Simulation summary

We ran r²SCAN+rVV10 on orthorhombic SrCoS2 [Cmcm, orthorhombic] and found that its maximum local moment m_max is 2.14 Bohr magnetons, its magnetisation μ_0M is 0.00 T and its lowest energy among non-FM spin configurations, referenced to FM is -219 meV per magnetic atom.
When orthorhombic La2AuRuO6 [Pnnm, orthorhombic] is calculated with DFT (r2SCAN), the maximum local moment m_max is 1.51 Bohr magnetons, the magnetisation μ_0M is 0.00 T and the lowest energy among non-FM spin configurations, referenced to FM is -6 meV per magnetic atom.
When tetragonal Cs3EuI5 [I4/mcm, tetragonal] is calculated with DFT (PBE), the maximum local moment m_max is 6.88 Bohr magnetons, the magnetisation μ_0M is 0.16 T and the lowest energy among non-FM spin configurations, referenced to FM is 0.0 meV per magnetic atom.
When monoclinic SrFe2F6 [C2/c, monoclinic] is calculated with r²SCAN+U, the maximum local moment m_max is 3.45 Bohr magnetons, the magnetisation μ_0M is 0.70 T and the lowest energy among non-FM spin configurations, referenced to FM is 1 meV per magnetic atom.
We ran DFT (r2SCAN) on Eu3Cu2P2N [I4/mmm] (remark: the magnetic order is undecided) and found that its maximum local moment m_max is 6.70 Bohr magnetons, its magnetisation μ_0M is 1.59 T, its Fermi-level spin polarization magnitude is 93 % and its lowest energy among non-FM spin configurations, referenced to FM is 2 meV per magnetic atom.
Experiment gives Sr2FeWO6 (P21/c) an ordered moment of 3.86 μB (for Fe, 10 K, neutron powder diffraction). We ran r²SCAN+U on monoclinic strontium iron tungstate (Sr2FeWO6) [C2/m, monoclinic] and found that its maximum local moment m_max is 3.45 Bohr magnetons, its magnetisation μ_0M is 0.00 T and its lowest energy among non-FM spin configurations, referenced to FM is -11 meV per magnetic atom.
We ran r²SCAN+U on cubic Ni3CoO4 [Pm-3m, cubic] and found that its maximum local moment m_max is 2.58 Bohr magnetons, its magnetisation μ_0M is 0.00 T and its lowest energy among non-FM spin configurations, referenced to FM is -98 meV per magnetic atom.
We ran r²SCAN+U on Ac2MnMoO6 [P-1] and found that its maximum local moment m_max is 4.16 Bohr magnetons, its magnetisation μ_0M is 0.00 T and its lowest energy among non-FM spin configurations, referenced to FM is -17 meV per magnetic atom.
When monoclinic Ni6MnO7 [C2/m, monoclinic] is calculated with r²SCAN+U, the maximum local moment m_max is 4.18 Bohr magnetons, the magnetisation μ_0M is 0.00 T and the lowest energy among non-FM spin configurations, referenced to FM is -102 meV per magnetic atom.
We ran DFT (r2SCAN) on orthorhombic VCo5Pt2 [Amm2, orthorhombic] and found that its maximum local moment m_max is 2.09 Bohr magnetons, its magnetisation μ_0M is 0.87 T and its Fermi-level spin polarization magnitude is 37 %.